- BN (space group F-43m), -3% biaxial strain in the (001) plane: GFN1-xTB (tight binding) total energy per atom referenced to zero strain 29.64 meV/atom, ⟨σ_∥⟩ (tension positive) -28.08 GPa
- TiP-type ZrAs (space group P6_3/mmc), ε_biax = -1% in the (0001) plane: WC mean atomic volume 20 A^3/atom [experimental value: unstrained ZrAs (P63/mmc): volume = 20.16 Å³/atom (diffraction)]